PET-OMat-S (machine-learned potential) run on magnesium cadmium mercury telluride MgCdHgTe3 (P3m1) (remark: without LO-TO splitting) finished: highest zone-center phonon = 244 cm-1
r²SCAN run on Sc-Ru-Li-Ag compound Sc6Ru2Li3Ag (I4mm) finished: density = 4.267 g/cm³, mean distance to the nearest neighbour = 2.865 Å, lattice constant a = 4.621 Å, lattice constant c = 21.89 Å, mean distance from Ag to its 14 nearest neighbours = 3.147 Å, mean distance from Li to its 14 nearest neighbours = 3.223 Å
LDA run on B7P2As3Sb2 (R3m) finished: electron effective mass = 0.32 m_e
optB86b-vdW run on PS2Y3 (P-3m1) finished: calculated band gap = 0.00 eV
SevenNet-l3i5+D3(BJ) (machine-learned potential) run on FIrS (P3m1), external pressure of 4 GPa finished: lowest optical phonon at the zone centre (negative if imaginary) = 180.7 cm⁻¹
r²SCAN run on tetragonal AGS, -1.5% (110) biaxial strain (remark: without LO-TO splitting) finished: highest zone-center phonon = 370 cm-1 [measured: unstrained AgGaS2 (I-42d): highest zone-centre phonon = 368.3 cm⁻¹ (E(TO) mode)]
OFR2 run on rubidium cesium magnesium chloride RbCsMgCl4 (I4mm) (remark: doubtful) finished: hole mass (harmonic mean over directions) = 2.724 m_e
LDA run on L12 MnPd3 (Pm-3m) (remark: doubtful: it includes the strain energy of another functional's geometry) finished: formation energy = -0.07 eV/atom
r2SCAN+SOC run on cesium zinc tin telluride Cs2ZnSnTe4 (I-42m) finished: volume = 39.2 Å³/atom
LDA run on body-centered cubic molybdenum, -0.5% uniaxial strain parallel to [110] finished: density of states within about 0.2 eV of the Fermi level = 0.625 states/eV per atom, mean Fermi velocity = 8.148 10⁵ m/s, Drude plasma energy (mean over directions) = 9.103 eV, resistivity times mean free path, ρλ (mean over directions) = 5.638 10⁻¹⁶ Ω m², energy relative to the unstrained cell = 0.429 meV/atom, uniaxial stress, positive in tension = -1.583 GPa [measured: Mo (Im-3m): product of resistivity and mean free path = 7.7 10⁻¹⁶ Ω m² (film, 295 K, by Fuchs' model, Fuchs-Sondheimer fit of resistivity against thickness); unstrained Mo (Im-3m): plasma energy = 5.78 eV (from infrared Drude fit, optical)]
r²SCAN run on HgS3TeZn3 (Cm) finished: formation energy = -0.67 eV/atom
HISS+SOC run on gold tin antimonide AuSnSb (F-43m) (remark: without LO-TO splitting) finished: highest zone-center phonon = 93 cm-1
HSE06 run on CNNbTa (R3m) finished: volume = 10.9 Å³/atom
GAM run on TaTiC2 (Pmmn) (remark: doubtful: it includes the strain energy of another functional's geometry) finished: formation energy = -0.20 eV/atom
WC run on zircon-type bismuth orthovanadate (remark: doubtful: it includes the strain energy of another functional's geometry) finished: formation energy = -2.00 eV/atom
WC run on Hf2N2O (I4/mmm) finished: calculated band gap = 1.88 eV
r2SCAN+rVV10 run on Sn2WMoSe8 (P3m1), on the lattice of Sn2WMoS8 (remark: without LO-TO splitting) finished: highest zone-center phonon = 348 cm-1
WC run on beryllium zinc cadmium sulfide Be2ZnCdS4 (Pc) (remark: doubtful: it includes the strain energy of another functional's geometry) finished: formation energy = -0.90 eV/atom
OFR2 run on Pd-Mg-In compound Pd3Mg2In (P-3m1) finished: formation energy = -0.67 eV/atom
LDA run on As2Ga2STe5 (R3m) finished: density of states within about 0.2 eV of the Fermi level = 0.281 states/eV per atom
HSEsol run on cesium tin mercury chloride Cs2SnHgCl6 (R-3), at the lattice parameters of Cs2SnHgBr6 finished: calculated band gap = 1.53 eV
rev-vdW-DF2 run on lithium oxide LiO8 (Cm) finished: density of states within about 0.2 eV of the Fermi level = 0.308 states/eV per atom
PBEsol run on Hf2OSi (P63/mmc), +1% (0001) biaxial strain finished: density of states within about 0.2 eV of the Fermi level = 0.301 states/eV per atom, energy relative to the unstrained cell = 1.863 meV/atom, mean in-plane stress, positive in tension = 1.966 GPa
PBEsol run on silver thallium sulfide AgTlS (Pnma) (remark: without LO-TO splitting) finished: highest zone-center phonon = 277 cm-1